Calculated properties

[DFT (r2SCAN)] cassiterite (SnO2), -0.8% uniaxial strain parallel to [110]: average volume per atom = 12.0 Å³/atom; vs measured: unstrained SnO2 (P42/mnm): volume = 11.92 Å³/atom (diffraction)
[hybrid DFT (HSE06)] FrIrF6 (space group R-3): average volume per atom = 20.6 Å³/atom
[hybrid DFT (HSE06)] hexagonal Ti2SeO (space group P-62m): average volume per atom = 13.5 Å³/atom
[MEAM (force field)] orthorhombic VPd (space group Pmma), -0.75% uniaxial strain parallel to [100]: average volume per atom = 14.3 Å³/atom
[PET-OMAD-S (machine-learned potential)] trigonal ordered Cd0.5Hg0.5S0.25Se0.75 (space group P3m1): average volume per atom = 27.6 Å³/atom
[hybrid DFT (HSE06)] orthorhombic RbCa2Cl5 (space group Immm): average volume per atom = 27.7 Å³/atom
[DFT (r2SCAN)] Al2BP2As (space group I-4m2), -0.8% biaxial strain in the (001) plane: average volume per atom = 17.9 Å³/atom
[PET-OMAD-S (machine-learned potential)] La3Zn3SiGe2 (space group R32): average volume per atom = 22.1 Å³/atom
[DFT (r2SCAN)] triclinic ordered NaIn0.5Al0.5Se1.5S0.5 (space group P1): average volume per atom = 27.2 Å³/atom
[DFT (PBEsol)] triclinic Au2InSn7 (space group P1): average volume per atom = 24.7 Å³/atom
[DFT (r2SCAN)] cubic TiNiZnIn (space group F-43m): average volume per atom = 15.0 Å³/atom
[DFT (PBEsol)] tetragonal Ag2HgGeTe4 (space group I-4): average volume per atom = 31.3 Å³/atom